Calculated properties

[DFT (LDA)] ordered Al0.25Ga0.75P [P3m1, no. 156], sheared by +5.4% between the [0001] and [1-100] axes: frequency of the lowest Γ-point optical mode (negative values denote imaginary frequencies) = 60.60 1/cm
[r2SCAN+SOC] W2Mo [Fmmm, no. 69]: mean atomic volume = 16 Å3/atom
[optB88-vdW] Mn2CoSn [F-43m, no. 216], -2.4% [111] uniaxial strain: total magnetic moment per atom = 1.8 μB/atom [experiment: unstrained Mn2CoSn (F-43m): saturation moment per atom = 0.745 μB (polycrystal, 5 K, SQUID)]
[PET-MAD-S 1.6 (machine-learned potential)] ordered Si0.5Ge0.25Sn0.25 [R3m, no. 160], (0001) plane strained biaxially by +0.8%: mean atomic volume = 24 Å3/atom
[Tersoff (force field)] wurtzite ZnO, (11-20) in-plane biaxial strain of +1.6%, no out-of-plane cell relaxation: strain energy per atom = 6.102 meV per atom, average in-plane stress (σ_xx + σ_yy)/2 (tensile > 0) = 5.059 GPa
[DFT-PBEsol] BaMgPH [P63mc, no. 186], (0001) in-plane biaxial strain of -3%, no out-of-plane cell relaxation: frequency of the lowest Γ-point optical mode (negative values denote imaginary frequencies) = 70.49 1/cm, mean electronic dielectric constant ε_∞ = 7.325, zero-frequency electronic refractive index (directional average) = 2.706
[PET-OMat-S (machine-learned potential)] Nb2PdSi2 [Immm], +1.5% uniaxial strain along [100]: frequency of the lowest Γ-point optical mode (negative values denote imaginary frequencies) = 112.9 1/cm
[r2SCAN+rVV10] alpha-PbO [P4/nmm, no. 129], +1.5% [001] uniaxial strain (remark: doubtful: the pseudopotential, basis or grid may have caused an error): strain energy per atom = 0.051 meV per atom, uniaxial stress (+ tensile, − compressive) = 0.276 GPa